formula, symmetry, system, theory, remark, result, expt.
ordered In₀.₅Ga₀.₂₅Al₀.₂₅N, No. 6, -, PW91, doubtful: it includes the strain energy of another functional's geometry, mixing enthalpy with respect to Pm Ga₃AlN₄ and Pm In₃AlN₄ -1.270 meV/atom, -
CGePbSi, No. 156, "(112̄0) surface plane, slab thickness = 3.8 Å", DFT-PBEsol, -, ionization energy 4.75 eV, -
Co₂Fe₃Ni, No. 123, "neutral cobalt on the nickel site (Co_Ni), 24-atom supercell, referenced to the pure elements", DFT-PBEsol, doubtful: it includes the strain energy of another functional's geometry, formation enthalpy -0.21 eV, -
AlILiP, No. 160, -, DFT-PBE, -, ΔHf -0.21 eV per atom, -
wurtzite gallium phosphide, -, "(112̄0) surface plane, slab thickness = 7.7 Å", HSE06@PBE, -, electron affinity χ 3.54 eV, GaP (F-43m): electron affinity 3.8 eV
ordered CdTe₀.₅Se₀.₅, No. 115, "neutral tellurium vacancy defect (v_Te), 32-atom supercell, referenced to the pure elements", DFT (r2SCAN), -, formation enthalpy 2.63 eV, -
MoSeS (molybdenum sulfide selenide), No. 12, "2D sheet, 2-layer stack", DFT (LDA), -, calculated bandgap energy 1.16 eV, "MoSeS (P3m1): band gap 1.96 eV (film, 1 layer, 13 K, scanning tunnelling spectroscopy)"
B₄PSb₃, No. 215, -, DFT (LDA), -, calculated density 5.813 g cm⁻³; average distance from each atom to its closest neighbor 2.089 angstrom; cell length a 5.007 angstrom; mean Sb–neighbor distance (4 nearest neighbors) 2.227 angstrom; mean P–neighbor distance (4 nearest neighbors) 2.006 angstrom, -
Al₅Mo, No. 2, "zinc substituting for aluminum (Zn_Al) (next to 9 Al and 3 Mo), 1 of 30 replaced", DFT-PBE, -, density of states within about 0.4 eV of the Fermi energy 0.221 states/eV per atom, -
HfS₄Sn, No. 82, "molybdenum substituting for tin (Mo_Sn), 1 of 5 replaced", DFT-PBE, -, cell length a 6.033 angstrom; lattice constant c 10.29 angstrom; average distance from the dopant site to its 4 nearest neighbors 2.290 angstrom; per-atom volume change ΔV/V0 -0.780 %, -
ScS, -, "(110) film, about 9 Å thick, with Pb for the outermost Sc", DFT (r2SCAN), -, calculated bandgap energy 0.00 eV, -
B2 cesium chloride, -, "(110) surface plane, slab thickness = 14.1 Å", DFT (LDA), -, ionization energy 5.69 eV, CsCl (Pm-3m): ionisation energy 7.71 eV (photoelectric threshold)